{"compound": "marcasite-type OsP2", "method": "PBE0", "ΔH_f [eV per atom]": -0.71, "experimental value": "formation enthalpy = -0.477 eV/atom (298 K)"}
{"compound": "full-Heusler TiRu2Ge", "method": "r2SCAN0", "ΔH_f [eV per atom]": -1.10}
{"compound": "zinc-blende BeS", "space_group": "F-43m", "method": "LAK", "a-axis lattice constant [Å]": 4.894, "experimental value": "a = 4.86 Å (sphalerite, powder)"}
{"compound": "CsCl-type FeTi", "method": "PBE0", "magnetic moment [μ_B/atom]": 0.29}
{"compound": "C15 V2Hf", "method": "PBE+D3", "mean atomic volume [Å^3/atom]": 15.7, "experimental value": "volume = 16.87 Å³/atom (diffraction)"}
{"compound": "Ti5Ge3", "space_group": "P63/mcm", "method": "revPBE+D3", "site-resolved spin magnetic moment of Ti [μB]": 0.00}
{"compound": "rutile TiO2", "method": "HSE06", "a-axis lattice constant [Å]": 4.580, "cell length c [Å]": 2.943, "experimental value": "a = 4.593, c = 2.961 Å (rutile)"}
{"compound": "alpha-Bi2Mg3", "space_group": "P-3m1", "method": "OFR2", "computed band gap [eV]": 0.10, "experimental value": "Bi2Mg3 (amorphous): band gap = 0.15 eV (film)"}
{"compound": "W2Na2O7", "space_group": "Cmce", "method": "HSEsol", "electronic part of the relative permittivity (ε_el)": 2.98}
{"compound": "LaSbS2Br2", "space_group": "P21/c", "method": "revPBE+D3", "mean atomic volume [Å^3/atom]": 26.7, "experimental value": "volume = 28.48 Å³/atom (diffraction)"}
{"compound": "Ni2P", "space_group": "P-62m", "method": "vdW-DF3-opt2", "a-axis lattice constant [Å]": 5.852, "cell length c [Å]": 3.351, "experimental value": "a = 5.862, c = 3.367 Å (hexagonal)"}
{"compound": "AuRbCl4", "space_group": "C2/c", "method": "rVV10", "computed band gap [eV]": 1.67, "experimental value": "optical gap = 2.37 eV (layered ABX4 type, monoclinic, powder absorption spectroscopy)"}
{"compound": "KH3Se2O6", "space_group": "Pbcn", "method": "SCAN", "computed minimum vertical gap between the valence and conduction bands [eV]": 5.06, "experimental value": "optical gap = 4.9 eV (single crystal, 298 K, approximate value, optical absorption edge)"}
{"compound": "corundum-type Ti2O3", "space_group": "R-3c", "method": "LAK", "site-resolved spin magnetic moment of Ti [μB]": 0.30}
{"compound": "γ-Ni2SiO4", "method": "PBE+D3", "remark": "D3 may have made this false", "C33 [GPa]": 348, "C44 [GPa]": 85.2, "C66 [GPa]": 85.2, "experimental value": "C44 = 106 GPa (single crystal, 293 K, Brillouin spectroscopy)"}
{"compound": "CsIO3", "space_group": "R3m", "system": "based on the r2SCAN crystal structure", "method": "r2SCAN with independent particles and HSE06's gap, where absorption reaches 1 per μm", "computed optical gap E_opt [eV]": 4.31, "experimental value": "band gap = 4.2 eV (powder)"}